First-principles data

AlGa₂Mn₃ (space group Cmmm, orthorhombic), (100) surface plane, 7.6 Å slab | WC | net magnetic moment μ 1.5 μB/atom
CsMoO3 (space group P21/m) | r2SCAN | net magnetic moment μ 0.2 μB/atom
HfSr₄O₆ (space group R3̄c, rhombohedral), neutral Sr monovacancy (8-fold site), pure-element reservoirs, 44-atom supercell | HSE06 (remark: doubtful: it includes the strain energy of another functional's geometry) | E_f 8.8 eV
AuPd₃Ca₂As₄ (space group P4̄m2, tetragonal) | r2SCAN | N(E) within ~0.4 eV of EF 0.340 states/eV per atom
CdCl2-type nickel dioxide, ultrathin sheet, thickness 1 layer | HSE12 | calculated Eg^dir 3.667 eV | harmonic average of the effective mass of holes over crystal directions 1.576 m₀
PdKCsH₆ (space group F4̄3m, cubic) | SCAN+rVV10 | volume per atom 17 Å^3/atom
AuYCaGe (space group F4̄3m, cubic), Al substituting for Ge, site fraction 1/8 | r2SCAN+SOC | N(E) within ~0.4 eV of EF 0.294 states/eV per atom
Al₃GaAs₂Sb₂ (space group Cm, monoclinic) | LDA | transverse acoustic velocity vT in polycrystalline form 2.882 km/s | Debye temperature from elastic wave velocities 325.2 K
Au₄HfSc (space group P4/mmm, tetragonal), (110) surface plane, 9.9 Å slab | mBEEF | WF 4.6 eV
Al₄Mo (space group P1, triclinic), Cd substituting for Al (site 2 of 7), site fraction 1/24 | r2SCAN | N(E) within ~0.4 eV of EF 0.378 states/eV per atom
NaCl-type tin selenide, Li substituting for Sn, site fraction 1/16 | r2SCAN+rVV10+SOC | calculated gap between the highest occupied and lowest unoccupied levels 0.000 eV
TeAsCl (space group P3m1, trigonal), ultrathin sheet, number of layers: 2 | r2SCAN+D3(BJ) | conduction-band effective mass 0.21 m₀
PbZrF6, (110) film, about 9 Å thick | LDA | ionization potential (IP) 8.6 eV
FeAc₂N₃ (space group Immm, orthorhombic) | r2SCAN | highest spin moment of any atom 2.498 μ_B
Rb2KAt3 (space group P-3m1), neutral Rb vacancy, 24-atom cell, from the pure elements | r2SCAN+D3(BJ) (remark: doubtful: it includes the strain energy of another functional's geometry) | E_f 4.6 eV
Al₂PdFe₂B₂ (space group Cmmm, orthorhombic), (100) surface plane, 4.3 Å slab | HSE06 | calculated energy band gap 0.0 eV
Al₄AgCu₅Co₄ (space group P1̄, triclinic) | MACE-MPA-0 (machine-learned potential) | Debye temperature from elastic wave velocities 340.9 K
Pd2Te3 (space group R-3m) | rVV10 | N(E) within ~0.4 eV of EF 0.563 states/eV per atom
TcF₂Cl₂ (space group Cmmm, orthorhombic), neutral Cl-on-Tc antisite defect, periodic cell with 30 atoms | r2SCAN+rVV10 | N(E) within ~0.4 eV of EF 0.818 states/eV per atom
AuSnSb (space group Pbca) | PET-MAD-S 1.6 (machine-learned potential) | incompressibility 80 GPa
OsKOCl₄, Ca substituting for K in a sheet, site fraction 1/4 | r2SCAN | a-axis length 3.685 Å | lattice parameter b 7.040 Å | thickness between the outermost atoms 3.387 Å | mean dopant–neighbour distance over the 8 closest atoms 2.956 Å | relative change in area per atom -3.459 %
GeAs₂Te₄ (space group R3̄m, rhombohedral), Fe substituting for Ge, site fraction 1/4 | r2SCAN+rVV10 | net spin magnetization integrated over the cell 4 μ_B | highest spin moment of any atom 3.307 μ_B
Sc₃LaAs₄Te₄ (space group Pm, monoclinic) | CAM-B3LYP (remark: doubtful: it includes the strain energy of another functional's geometry) | energy relative to the composition-weighted average of ScAsTe and LaAsTe in their Pnma forms 25.41 meV atom⁻¹
Ti2Se3 (space group R-3) | GFN1-xTB (tight binding) (remark: doubtful: it relaxed to a cell whose proportions differ from the given one's by over 8%) | N(E) within ~0.4 eV of EF 2.769 states/eV per atom
orthorhombic perovskite lanthanum manganite | r2SCAN+rVV10 | calculated largest spacing between adjacent energy levels near the Fermi level 0.365 eV | calculated gap between the highest occupied and lowest unoccupied levels 0.000 eV [expt.: band gap 1.3 eV (orthorhombic perovskite)]
NiCa₂ (space group Cmcm, orthorhombic), (100) surface plane, 8.3 Å slab | r2SCAN+rVV10 (remark: doubtful: it includes the strain energy of another functional's geometry) | γ_surf 0.8 J m⁻²
Hg₄CdMgS₆ (space group Cm, monoclinic) | PET-MAD-S 1.6 (machine-learned potential) | incompressibility 56 GPa
PtTl₂Cl₄Br₂ (space group I4/mmm, tetragonal), (101) surface plane, 22.8 Å slab | PBEsol | calculated energy band gap 1.2 eV
rocksalt lead polonide | r2SCAN | volume per atom 37 Å^3/atom [expt.: volume 35.77 Å³/atom (diffraction)]
BiInCs₂I₆ (space group R3, rhombohedral) | AM05 (remark: doubtful: it includes the strain energy of another functional's geometry) | ΔEf -1.0 eV per atom
Hf₄GeSi (space group I422, tetragonal), (100) surface plane, 9.8 Å slab | r2SCAN | average nearest-neighbor distance 2.700 Å | slab thickness between the outermost nuclei 8.280 Å | closest atom–atom distance 2.613 Å
HfSTe (space group P21/m), neutral S interstitial, 24-atom cell | sX-LDA | calculated largest spacing between adjacent energy levels near the Fermi level 0.394 eV | calculated gap between the highest occupied and lowest unoccupied levels 0.394 eV